{"formula": "Zr₅Ti₃Pd₂Au₂", "sg": "Imm2, #44", "xc": "PET-OMat-S (machine-learned potential)", "cell volume per atom [Å³/atom]": 19.3}
{"formula": "W₂Co₃", "sg": "Fdd2, #43", "xc": "EAM (force field)", "remark": "doubtful: it relaxed to a cell whose proportions differ from the given one's by over 8%", "cell volume per atom [Å³/atom]": 12.9}
{"formula": "YSc₃Al₂N₆", "sg": "Cm, #8", "xc": "HSE", "cell volume per atom [Å³/atom]": 10.9}
{"formula": "In4GaP4Sb", "sg": "Imm2", "xc": "GGA-PBEsol", "cell volume per atom [Å³/atom]": 25.9}
{"formula": "Ta6FeIr", "sg": "Pm-3", "xc": "PET-OMat-S (machine-learned potential)", "cell volume per atom [Å³/atom]": 16.9}
{"formula": "Ti₄CuNiAl₆", "sg": "P-3m1, #164", "xc": "GGA-PBEsol", "cell volume per atom [Å³/atom]": 14.7}
{"formula": "Mo₇W₂Ir₃Pt₃Al₉", "sg": "P1, #1", "xc": "HSE", "cell volume per atom [Å³/atom]": 15.0}
{"formula": "SrPb₃", "sg": "Pm-3m, #221", "measured": "SrPb3 (P4/mmm): volume = 30.84 Å³/atom (diffraction)", "xc": "r²SCAN", "cell volume per atom [Å³/atom]": 31.4}